{"formula": "rhombohedral Si4CSn3", "sg": "R3m, #160", "case": "at 3 gigapascals", "xc": "r2SCAN", "volume per atom [Å³/atom]": 22.2}
{"formula": "tetragonal CuTlS2", "sg": "P-4m2, #115", "xc": "r²SCANh", "remark": "doubtful: the k-points may have missed a band edge, or a crossing of bands", "calculated electronic band gap [eV]": 0.27}
{"formula": "rhombohedral Cd3HgS2Se2", "sg": "R3m, #160", "xc": "Stillinger-Weber (force field)", "remark": "without LO-TO splitting", "highest-frequency Γ mode without LO–TO splitting [1/cm]": 357}
{"formula": "La3Ni2O6", "sg": "I4/mmm", "case": "+1.2% biaxial strain in the (001) plane", "xc": "r2SCAN", "volume per atom [Å³/atom]": 13.9, "experimental value": "unstrained La3Ni2O6 (I4/mmm): volume = 13.83 Å³/atom (298 K, diffraction)"}
{"formula": "PoAsBr", "sg": "P3m1", "xc": "rev-vdW-DF2", "calculated direct band gap [eV]": 0.257}
{"formula": "monoclinic MnPt10", "sg": "C2/m, #12", "xc": "PET-OMat-S (machine-learned potential)", "Voigt–Reuss–Hill shear modulus [GPa]": 57.68, "VRH Young's modulus [GPa]": 158.7, "Voigt-Reuss-Hill Poisson ratio ν_VRH": 0.375, "polycrystalline longitudinal sound velocity [km s⁻¹]": 3.837, "transverse elastic wave velocity in the polycrystal [km s⁻¹]": 1.713, "Debye characteristic temperature from elastic data [K]": 231.3}
{"formula": "In4AlP4Sb", "sg": "Imm2", "case": "+3% biaxial strain in the (001) plane", "xc": "LAK", "E_strain [meV per atom]": 13.26, "mean in-plane stress σ∥ (positive = tensile) [GPa]": 2.594}
{"formula": "rhombohedral In2CoNiSn2", "sg": "R3m, #160", "case": "(11-20) biaxial strain, ε∥ = +1.6%, ε⊥ = 0", "xc": "LDA", "DOS near EF (about ±0.2 eV) [states/eV per atom]": 0.600, "E_strain [meV per atom]": 7.507, "mean in-plane stress σ∥ (positive = tensile) [GPa]": 3.595}
{"formula": "orthorhombic Mg5In", "sg": "Amm2, #38", "xc": "rMS-RPBEl", "volume per atom [Å³/atom]": 23.5}
{"formula": "tetragonal BaSrCa2Bi2O", "sg": "I4mm, #107", "xc": "HSE06", "calculated electronic band gap [eV]": 1.21}
{"formula": "Nb6AlSn", "sg": "Pm-3", "xc": "r2SCAN", "DOS near EF (about ±0.2 eV) [states/eV per atom]": 1.352}
{"formula": "cubic Cu3NiTe4", "sg": "P-43m, #215", "xc": "MVS", "DOS near EF (about ±0.2 eV) [states/eV per atom]": 0.644}